Q: What does B3PW91 give for ordered Mg₀.₄Hg₀.₆Se₀.₆Te₀.₄ in R3m?
A: The calculated smallest direct gap is 0.337 eV.

Task: estimate the rVV10 result for KVOBr₃Cl in P1.
Answer: formation energy -1.66 eV/atom

Task: estimate the r2SCAN meta-GGA result for Cs2AuBr in P4/mmm.
Answer: volume 40.0 Å³/atom

Q: What does GGA-PBEsol give for ordered In₀.₆₂₅Al₀.₃₇₅Sb in R3m?
A: The shear modulus (Hill average) is 23.45 GPa, the Young's modulus (Hill average) is 60.19 GPa, the elastic constant C11 is 81.70 GPa, the elastic constant C12 is 30.64 GPa, the elastic constant C13 is 26.04 GPa and the elastic constant C33 is 87.96 GPa.

Task: estimate the vdW-DF3-opt2 result for RhPt in R3̄m.
Answer: volume 14.6 Å³/atom

Q: What does r2SCAN meta-GGA give for Ba₂CaSnSeS₃ in Pm?
A: The density is 4.317 g/cm³, the mean distance to the nearest neighbour is 2.984 Å, the lattice constant a is 7.514 Å, the lattice constant b is 4.349 Å, the lattice constant c is 7.598 Å and the β of the conventional cell is 109.5 °.

Task: estimate the r2SCAN meta-GGA result for Pb₃SSe₂ in P3̄m1.
Answer: bulk modulus 54 GPa

Task: estimate the GGA-PBEsol result for ScNi2Si2 in Fmmm.
Answer: bulk modulus 156 GPa

Q: What does GGA-PBEsol give for KInCl₃ in R3 ((0001) plane strained biaxially by -1%)?
A: The volume is 30.7 Å³/atom.

Task: estimate the r2SCAN meta-GGA result for Ti3Pt2Au in P4/mmm (on the lattice of Sc3Pt2Au).
Answer: magnetic moment 0.52 μB/atom

In experiments on unstrained CoSi2 (Fm-3m), the volume is 12.87 Å³/atom (diffraction).
Task: estimate the SCAN+rVV10 result for fluorite-type CoSi₂ ((110) plane strained biaxially by +2%).
Answer: volume 12.6 Å³/atom

Task: estimate the HSE06 hybrid DFT result for B₃AlAsSb₃ in R3m.
Answer: calculated band gap 0.00 eV

Task: estimate the HSE06 hybrid DFT result for ZrNb₃O₆ in R3̄.
Answer: calculated band gap 1.94 eV

Task: estimate the PET-OMat-S (machine-learned potential) result for ordered InP₀.₅As₀.₂₅Sb₀.₂₅ in R3m.
Answer: shear modulus (Hill average) 23.76 GPa, Young's modulus (Hill average) 61.02 GPa, elastic constant C11 80.39 GPa, elastic constant C12 29.93 GPa, elastic constant C13 27.63 GPa and elastic constant C33 93.17 GPa

Task: estimate the HSE06 hybrid DFT result for Ga₃SbN₃As in P3m1.
Answer: lowest optical phonon at the zone centre (negative if imaginary) 44.54 cm⁻¹

Task: estimate the r²SCAN+rVV10+SOC result for Ce₂N₂Se in P3̄m1 ((0001) plane strained biaxially by -3%).
Answer: volume 17.8 Å³/atom